Simulation summary

wurtzite InAs (P63mc), -0.8% uniaxial strain along [0001] by vdW-DF2 (remark: without LO-TO splitting) → highest phonon wavenumber at q = 0 (without LO–TO splitting) 184 cm^-1; vs experiment: InAs (P63mc): highest zone-centre phonon = 217.2 cm⁻¹ (nanostructure, 78 K, Raman scattering)
TaTi2Mo9 (Immm) by GGA-PBEsol → density of electronic states g(E) within roughly 0.4 eV on either side of the Fermi level 0.617 states/eV per atom, isotropic shear modulus μ (Hill approximation) 99.62 GPa, VRH-averaged elastic modulus E 263.1 GPa, highest phonon frequency at q = 0 for the cell used in the calculation 294.5 cm^-1, energy relative to the composition-weighted average of TiMo3 and TaMo3 in their Immm forms -2.288 meV atom⁻¹, VRH Poisson's ratio 0.321
MgBaK2P2 (#115) by HSE → V/N 32.5 Å³ per atom
SnSi3 (Cmcm) by r²SCAN → polycrystalline transverse sound velocity 3.835 km/s, Debye temperature derived from elastic moduli 441.8 K
SeAsPO6F2 (#143) by DFT-LDA (remark: doubtful: it includes the strain energy of another functional's geometry) → energy relative to the composition-weighted average of SeP2O6F2 and SeAs2O6F2 in their P-3 forms 2.364 meV atom⁻¹
Rb2Mg2H4ClF (I4/mmm) by vdW-DF2 → bulk elastic modulus 39 GPa
2H-SiC (P63mc) by LDA (VWN) → calculated band-gap energy 2.16 eV; vs experiment: band gap = 3.3 eV (2H)
ZrSi2O6 (#162) by OFR2 → V/N 9.5 Å³ per atom
Y3Sc2AlN6 (P4/mmm) by GGA-PBEsol → formation energy per atom -1.63 eV per atom
Na2Pb2S3 (C2/m) by GGA-PBEsol → softest optical mode frequency at q = 0 (negative if unstable) 44.99 cm^-1, average high-frequency dielectric constant 6.754, mean long-wavelength refractive index 2.599
AlPO4 (#4) by GGA-PBEsol → V/N 15.8 Å³ per atom; vs experiment: AlPO4 (P3221): volume = 12.88 Å³/atom (298 K, diffraction)
MoTi5 (#65) by r²SCAN → V/N 16.9 Å³ per atom
CaGeF6 (#148) by SevenNet-0 (machine-learned potential) → V/N 15.6 Å³ per atom
Hf2S2SeTe (P3m1) by r²SCAN+D3(BJ) → density of electronic states g(E) within roughly 0.2 eV on either side of the Fermi level 0.206 states/eV per atom
TlMgGaCl6 (P312) by vdW-DF2 → isotropic shear modulus μ (Hill approximation) 8.73 GPa, VRH-averaged elastic modulus E 23.13 GPa, elastic stiffness constant C11 46.17 GPa, elastic stiffness constant C12 21.82 GPa, elastic stiffness constant C13 16.21 GPa
Sn2STe3 (#8) by r²SCAN+D3(BJ) → average distance from the Sn site to its first coordination shell 2.444 Å
eta-Sn4Au (#68), ε_[001] = +1.6%, uniaxial by MACE-MPA-0 (machine-learned potential) (remark: without LO-TO splitting) → highest phonon wavenumber at q = 0 (without LO–TO splitting) 121 cm^-1
Al2Au2Se3Te (#5) by r²SCAN+D3(BJ)-ATM (remark: doubtful) → mh* (harmonic average over directions) 0.569 m0
Al7Ba2Si (#115) by r²SCAN+SOC → V/N 23.3 Å³ per atom
Mn2Ga2S5 (P-3m1) by DFT-LDA (remark: not the ground state) → spin polarization near EF 15.17 %, largest local spin magnetic moment μ_spin 4.047 μB
CuTaTi (#129), pressure: 9 GPa by vdW-DF-cx → V/N 14.5 Å³ per atom
NiYGe (#194) by GGA-PBEsol → elastic stiffness constant C33 101.5 GPa, elastic stiffness constant C44 65.57 GPa, VRH Poisson's ratio 0.289, longitudinal sound velocity vl (polycrystalline) 5.065 km/s, polycrystalline transverse sound velocity 2.759 km/s, Debye temperature derived from elastic moduli 351.8 K
SnCdS2 (#166) by PET-OMat-S (machine-learned potential) → V/N 22.9 Å³ per atom
Pb2RuNaO6 (#146) by r²SCAN → V/N 13.5 Å³ per atom
InTlFr2Cl6 (#225) by GGA-PBEsol → V/N 33.3 Å³ per atom
MoGaO4F (#129) by DFT-LDA → V/N 12.8 Å³ per atom
SnO2 (I-4) by DD-PBE0 → calculated band-gap energy 6.02 eV; vs experiment: SnO2 (phase not stated): band gap = 3.5 eV (before swift heavy ion irradiation)
ScAgNiSn (F-43m) by GGA-PBEsol → softest optical mode frequency at q = 0 (negative if unstable) 91.42 cm^-1, electron-phonon coupling parameter 0.439, electronic mean free path at T = 300 K 4.647 nm
CoAs2 (#14), ε_[010] = -1%, uniaxial by HSE → calculated band-gap energy 0.26 eV; vs experiment: unstrained CoAs2 (P21/c): band gap = 0.35 eV (thermal gap, approximate)
ZnMg3Hg2S6 (#8) by DFT-LDA (remark: doubtful: it includes the strain energy of another functional's geometry) → energy relative to the composition-weighted average of HgZn2S3 and HgMg2S3 in their R3m forms 6.903 meV atom⁻¹
Ti2HfTe6 (#162) by HSE06+D3(BJ) → formation energy per atom -0.87 eV per atom
CrNb (Pm-3m), on the lattice of TiNb by MS2 → net magnetization 0.43 μ_B/atom